[BLYP] Laves phase CsBi₂ (No. 227): volume = 44 Å³ per atom
[AM05] K₂Mn(SO₄)₂·2H₂O (No. 2) (remark: in its own antiferromagnetic order): magnetic moment = 0.0 μB per atom
[HSE06] CoPt₃ (No. 221): formation energy = -0.3 eV per atom
[PBE] Cs₃As (No. 185): lattice constant a = 11.065 Å, lattice constant c = 11.408 Å; vs observed: a = 10.783, c = 11.147 Å (single crystal, 293 K, single-crystal X-ray diffraction)
[optB88-vdW] alpha-SrSiO₃ (No. 15): lattice constant a = 12.347 Å, lattice constant b = 7.154 Å, lattice constant c = 10.952 Å, cell angle β = 111.49 degrees; vs observed: a = 12.305, b = 7.129, c = 10.861 Å (single crystal, single-crystal diffraction, on the paper's own axes)
[revPBE+D3] BaNd₂Ti₃O₁₀ (No. 11): formation energy = -3.2 eV per atom
[LDA] double perovskite Ba₂NiWO₆ (remark: in its own antiferromagnetic order): magnetic moment = 0.0 μB per atom
[r2SCAN0] spinel NiCr₂O₄ (No. 227): elastic constant C33 = 276 GPa, elastic constant C44 = 91.8 GPa, elastic constant C66 = 91.8 GPa; vs observed: C44 = 83.5 GPa (spinel)
[PBE] CeWO₄Cl (No. 7): magnetic moment = 0.1 μB per atom
[PBEsol] rutile MnF2 (P42/mnm): electronic permittivity = 3.04; vs observed: electronic permittivity = 2.25 (rutile, single crystal, along c, infrared reflectivity)
[RPBE] β1-Ni₃Si: volume = 11 Å³ per atom
[LDA] Ru₂TiSi (No. 225): volume = 13 Å³ per atom
[HSE06] Sn₂P₂Se₆ (No. 14): formation energy = -0.3 eV per atom
[HSE06+D3] wurtzite ZnS: formation energy = -1.0 eV per atom; vs observed: ZnS (zincblende, F-43m): formation enthalpy = -206 kJ/mol (298.15 K)
[vdW-DF-cx] tetragonal Na3SbS4 (P-421c): lattice constant a = 7.121 Å, lattice constant c = 7.238 Å; vs observed: a = 7.16, c = 7.291 Å (tetragonal, powder, structural analysis from earlier work)
[r2SCAN+D3] LiCaAlF6 (P-31c): lattice constant a = 4.968 Å, lattice constant c = 9.614 Å; vs observed: a = 5.02, c = 9.67 Å (colquiriite)
[r2SCAN+rVV10] CoNb₂O₆ (No. 60): spin moment of Co = 2.54 μB
[vdW-DF3-opt2] CaWO4 (I41/a): bulk modulus = 83 GPa; vs observed: bulk modulus = 77.28 GPa (tetragonal, 295 K, Hill average of measured adiabatic single-crystal elastic constants)
[AM05] AsI3 (R-3) (remark: it relaxed far from the starting structure): theoretical band gap = 2.3 eV; vs observed: band gap = 2.54 eV (single crystal, linear extrapolation to 0 K)
[optB86b-vdW] cubic SiB₆ (remark: from a calculation that gave no moduli): elastic constant C11 = 403 GPa, elastic constant C12 = 23.9 GPa, elastic constant C13 = 23.9 GPa, elastic constant C33 = 403 GPa, elastic constant C44 = -9.2 GPa, elastic constant C66 = -9.2 GPa
[revPBE] MnNi (No. 123): volume = 12 Å³ per atom; vs observed: volume = 11.89 Å³/atom (diffraction)
[revPBE] Na2O (Fm-3m): lattice constant a = 5.677 Å; vs observed: a = 5.56 Å (cF12)
[r2SCAN+U] O'3-NaNiO₂: spin moment of Ni = 0.99 μB; vs observed: ordered moment = 1 μB (monoclinic Jahn-Teller distorted layered structure, powder, for Ni, neutron diffraction)
[r2SCANh] half-Heusler LiZnP, r²SCAN-relaxed geometry: theoretical band gap = 2.0 eV; vs observed: band gap = 2.04 eV (optical measurement at room temperature)
[PBE0] rock-salt LaS (Fm-3m): formation energy = -2.4 eV per atom; vs observed: formation enthalpy = -456 kJ/mol (298 K)
[r2SCAN] skutterudite EuOs₄Sb₁₂: cohesive energy = 4.04 eV per atom
[HSE06+D3] CaGeO3 perovskite (Pnma): formation energy = -2.5 eV per atom; vs observed: CaGeO3 (triclinic, P-1): formation enthalpy = -1285.3 kJ/mol (298 K)
[r2SCAN with independent particles and HSE06's gap, at 589 nm] trigonal LiNbO₃, r²SCAN-relaxed geometry: refractive index = 2.23, birefringence = 0.106; vs observed: refractive index = 2.27 (at 700 nm, uniaxial), size of the birefringence = 0.09 (single crystal, at 589 nm)
[r2SCAN+rVV10] cotunnite-type CaH₂ (No. 62): lattice constant a = 5.864 Å, lattice constant b = 3.543 Å, lattice constant c = 6.741 Å; vs observed: a = 5.995, b = 3.598, c = 6.806 Å (293 K, diffraction, on the paper's own axes)
[r2SCAN with independent particles and HSE06's gap, where absorption reaches 1 per μm] ZrSiO₄ (No. 141), r²SCAN-relaxed geometry (remark: by direct transitions alone, 0.32 eV above the indirect gap): theoretical optical gap = 6.77 eV; vs observed: band gap = 6.5 eV (body-centred tetragonal, approximate experimental value)
[r2SCAN] CrB-type ZrPd: formation energy = -0.7 eV per atom; vs observed: ZrPd (Cm): formation enthalpy = -122.6 kJ/mol (high-temperature mixing calorimetry at 1400 K)
[revPBE+D3] body-centered cubic Ta: magnetic moment = 0.0 μB per atom